DFT results

hexagonal Ba2GeSiZn2 [P-6m2, hexagonal], at the lattice parameters of Ba2Zn2SiSn by r²SCAN (remark: without LO-TO splitting) -> highest Γ-point phonon frequency 213 cm-1
tetragonal O4Ru [I-42m, tetragonal], at 6 GPa by PET-OMat-S+D3(BJ) (machine-learned potential) (remark: without LO-TO splitting) -> highest Γ-point phonon frequency 962 cm-1
tetragonal Au2HfSr [P4/mmm, tetragonal], at the lattice parameters of SrHfPd2 by HSE06 (remark: without LO-TO splitting) -> highest Γ-point phonon frequency 148 cm-1
orthorhombic Al2IrRu2Ti [Cmmm, orthorhombic] by HSE06 (remark: without LO-TO splitting) -> highest Γ-point phonon frequency 368 cm-1
Zr2PtIrSi2 [Pmn21] by r²SCAN (remark: without LO-TO splitting) -> highest Γ-point phonon frequency 389 cm-1
trigonal Ba3O9Sc2W [P-3m1, trigonal] by PET-OMat-S+D3(BJ) (machine-learned potential) (remark: without LO-TO splitting) -> highest Γ-point phonon frequency 812 cm-1
trigonal Al2In2PSb3 [P3m1, trigonal] by PET-OMAD-S (machine-learned potential) (remark: without LO-TO splitting) -> highest Γ-point phonon frequency 400 cm-1
CaSe3 [Aea2] by PBEsol (remark: without LO-TO splitting) -> highest Γ-point phonon frequency 255 cm-1
trigonal HfN3NbZr [P3m1, trigonal], (0001) in-plane biaxial strain of -1.5% by PET-OMat-S (machine-learned potential) (remark: without LO-TO splitting) -> highest Γ-point phonon frequency 527 cm-1
tetragonal Cu2Ni5Pd [I4/mmm, tetragonal] by HSE06 (remark: doubtful; without LO-TO splitting) -> highest Γ-point phonon frequency 274 cm-1
millerite (NiS) by PBEsol (remark: without LO-TO splitting) -> highest Γ-point phonon frequency 392 cm-1 [experiment: highest zone-centre phonon = 370 cm⁻¹ (Raman)]
monoclinic N3NbTaTi [Cm, monoclinic] by PET-OMAD-S (machine-learned potential) (remark: without LO-TO splitting) -> highest Γ-point phonon frequency 602 cm-1
tetragonal La2Mn2O3Te2 [I4/mmm, tetragonal], at the lattice parameters of La2Mn2O3Se2 by PBEsol (remark: without LO-TO splitting) -> highest Γ-point phonon frequency 438 cm-1
orthorhombic H4KNaRb2 [Cmmm, orthorhombic] by PBEsol (remark: without LO-TO splitting) -> highest Γ-point phonon frequency 831 cm-1
hexagonal At3CaRb [P63/mmc, hexagonal], at the lattice parameters of CsCaAt3 by PBEsol (remark: without LO-TO splitting) -> highest Γ-point phonon frequency 227 cm-1
Sr3PdAs4 [Immm], +2.4% biaxial strain in the (001) plane, other dimensions held by r²SCAN (remark: without LO-TO splitting) -> highest Γ-point phonon frequency 214 cm-1
rhombohedral Cu3Rh2 [R-3m, rhombohedral], +1.5% (0001) biaxial strain, out-of-plane dimension fixed by PET-MAD-S 1.6 (machine-learned potential) (remark: without LO-TO splitting) -> highest Γ-point phonon frequency 229 cm-1
rhombohedral AsGaGe [R-3m, rhombohedral] by PBEsol (remark: without LO-TO splitting) -> highest Γ-point phonon frequency 288 cm-1
monoclinic AgCuGa2STe3 [Cm, monoclinic], (001) in-plane biaxial strain of -1.5% by r²SCAN (remark: without LO-TO splitting) -> highest Γ-point phonon frequency 308 cm-1
monoclinic CGe2Si4Sn [Cm, monoclinic], (001) in-plane biaxial strain of -1.5% by GFN1-xTB (tight binding) (remark: without LO-TO splitting) -> highest Γ-point phonon frequency 639 cm-1
GaAl2B2N5 [Imm2] by PET-OMAD-S (machine-learned potential) (remark: without LO-TO splitting) -> highest Γ-point phonon frequency 1028 cm-1
CdSn4O5 [I-4m2] by PBEsol (remark: without LO-TO splitting) -> highest Γ-point phonon frequency 357 cm-1
rhombohedral Al4InP4Sb [R3m, rhombohedral], under uniaxial strain of +3% in the [11-20] direction, other dimensions fixed by PBEsol (remark: without LO-TO splitting) -> highest Γ-point phonon frequency 444 cm-1
MgBe2SeS2 [Cc], +2.4% uniaxial strain along [001], other dimensions held by CHGNet 0.3.0+D3(BJ) (machine-learned potential) (remark: without LO-TO splitting) -> highest Γ-point phonon frequency 480 cm-1